Computed values

## Cr2O3 (R-3c), external pressure of 5 GPa
rigid-ion Morse (force field) results
volume: 9.6 Å³/atom
expt.: Cr2O3 (R-3c) at ambient pressure: volume 9.64 Å³/atom (298 K, diffraction)

## Ge2Au2Te5 (P-3m1), cell parameters taken from Ge2V2Te5
rev-vdW-DF2 results
mean distance to the nearest neighbour: 2.906 Å
mean distance from the Au site to its 6 nearest neighbours: 2.891 Å

## TaYO4 (P-4m2)
r²SCAN results
remark: doubtful
mean electron mass: 0.74 m_e

## CdAu3 (Fm-3m)
GGA-PBEsol results
volume: 17.6 Å³/atom
expt.: CdAu3 (P4/mmm): volume 17.46 Å³/atom (diffraction)

## AgLaO3 (Pm-3m), external pressure of 15 GPa
r²SCAN results
density of states within about 0.2 eV of the Fermi level: 0.154 states/eV per atom

## ordered Hf0.25Ti0.75O2 (Cmmm), under biaxial strain of -0.75% in the (010) plane
GGA-PBE results
hole mass (harmonic mean over directions): 2.552 m_e
energy relative to the unstrained cell: 2.324 meV/atom
mean in-plane stress, positive in tension: -4.534 GPa

## rhombohedral GeTe, external pressure of 1.5 GPa
GGA-PBEsol results
remark: without LO-TO splitting
top optical phonon: 117 cm-1
expt.: GeTe (rhombohedral, R3m) at ambient pressure: highest zone-centre phonon 140 cm⁻¹ (A1 mode, Raman)

## Ni7Pd (Fm-3m)
r²SCAN results
bulk modulus: 198 GPa

## Mo7ZrSi8 (Pmmm)
LDA results
remark: doubtful: it includes the strain energy of another functional's geometry
energy of formation: -0.15 eV/atom

## ordered Mg0.5Hg0.5Te (Fd-3m)
LDA results
remark: doubtful: it includes the strain energy of another functional's geometry
energy relative to the P4/mmm order: 63.56 meV/atom

## calcite-type NaNO3, under biaxial strain of -0.75% in the (11-20) plane
GGA-PBE results
lattice constant a: 5.140 Å
lattice constant c: 16.91 Å
density: 2.175 g/cm³
mean distance to the nearest neighbour: 1.498 Å
shortest distance from N to its first shell of neighbours: 1.267 Å
longest distance from N to its first shell of neighbours: 1.268 Å
expt.: unstrained NaNO3 (R-3c): a = 5.07, c = 16.822 Å; unstrained NaNO3 (nitratite, R-3c): density 2.29 g/cm³

## ordered In0.4Ga0.6P0.4As0.6 (Cm)
GGA-PBE results
hole mass (harmonic mean over directions): 0.101 m_e

## ordered In0.5Ga0.5P (P3m1), under biaxial strain of +1.2% in the (0001) plane
GFN1-xTB (tight binding) results
volume: 24.5 Å³/atom

## ordered W0.5Mo0.5SSe (Pm), (001) plane strained biaxially by -1.5%, remaining dimensions unchanged
r²SCAN results
theoretical smallest direct gap: 1.222 eV
expt.: W0.5Mo0.5SSe (alloy, P63/mmc): optical gap 1.74 eV (nanostructure, UV-Vis absorbance)

## Hf2ZrSiS8 (Pmm2), at 4.5 GPa
HSEsol results
theoretical band gap: 0.98 eV

## ordered BaZr0.5Ti0.5O3 (Fm-3m), under biaxial strain of -1.6% in the (110) plane
GGA-PBEsol results
theoretical smallest direct gap: 2.329 eV

## Ca2Mg2OF6 (Pmmn)
GGA-PBEsol results
volume: 12.3 Å³/atom

## Sc2Ti2O7 (C2/m), +1.5% uniaxial strain along [100]
GGA-PBEsol results
volume: 13.0 Å³/atom

## SnBrI (P3m1)
LDA results
shear modulus (Hill average): 9.57 GPa
Young's modulus (Hill average): 24.84 GPa
elastic constant C11: 37.78 GPa
elastic constant C12: 13.09 GPa
elastic constant C13: 14.59 GPa

## Mn2LaGe2 (I4/mmm)
TPSS results
net moment: 0.84 μB/atom
expt.: saturation moment per atom 0.624 μB (single crystal, 10 K, SQUID magnetometry)

## GeS, sheet, +1.2% biaxial strain in its plane
r²SCAN results
hole mass (harmonic mean over directions): 0.651 m_e
energy relative to the unstrained cell: 1.500 meV/atom
mean in-plane stress, positive in tension: 0.584 N/m

## MoTiN2 (P-3m1), external pressure of 5 GPa
GGA-PBEsol results
remark: without LO-TO splitting
top optical phonon: 640 cm-1

## L12-ordered Ni3Au
EAM (force field) results
lowest optical phonon at the zone centre (negative if imaginary): 132.6 cm⁻¹

## pre-perovskite TiPbO3
GGA-PBE results
mean electron mass: 1.09 m_e

## BaSrHf2O6 (Fm-3m)
GGA-PBEsol results
Poisson's ratio (Hill average): 0.242
longitudinal speed of sound in a polycrystal: 6.324 km/s
transverse speed of sound in a polycrystal: 3.688 km/s
elastic Debye temperature: 504.8 K

## V6SnGe (Pm-3), -3% biaxial strain in the (001) plane
GGA-PBE results
theoretical band gap: 0.00 eV

## ZnK6Te4 (P6_3mc)
GGA-PBE results
hole mass (harmonic mean over directions): 0.798 m_e
shear modulus (Hill average): 7.63 GPa
Young's modulus (Hill average): 19.63 GPa
elastic constant C11: 28.26 GPa
elastic constant C12: 11.44 GPa

## Cs2SiSe3 (C2/m), [001], [010] shear strain component = +1.8%
SevenNet-l3i5 (machine-learned potential) results
energy relative to the unstrained cell: 0.044 meV/atom
shear stress: 0.019 GPa

## ordered Ga0.5In0.5As0.5Sb0.5 (Pmm2), [100], [010] shear strain component = +6.75%
PBE+D3 results
energy relative to the unstrained cell: 7.249 meV/atom
shear stress: 1.194 GPa

## FeRu (Cm), under biaxial strain of +1% in the (001) plane
MACE-MPA-0 (machine-learned potential) results
volume: 12.8 Å³/atom

## NbYO4 (P2/c), under biaxial strain of +1% in the (010) plane
GGA-PBEsol results
longest distance from Y to its first shell of neighbours: 2.419 Å
strain normal to the (010) plane: -0.914 %

## Ni8CoFe3 (Pmmm), under biaxial strain of -2.4% in the (001) plane
GGA-PBEsol results
lattice constant a: 3.390 Å
lattice constant b: 3.429 Å
lattice constant c: 10.70 Å
density: 9.294 g/cm³
mean distance to the nearest neighbour: 2.411 Å
shortest distance from Co to its first shell of neighbours: 2.411 Å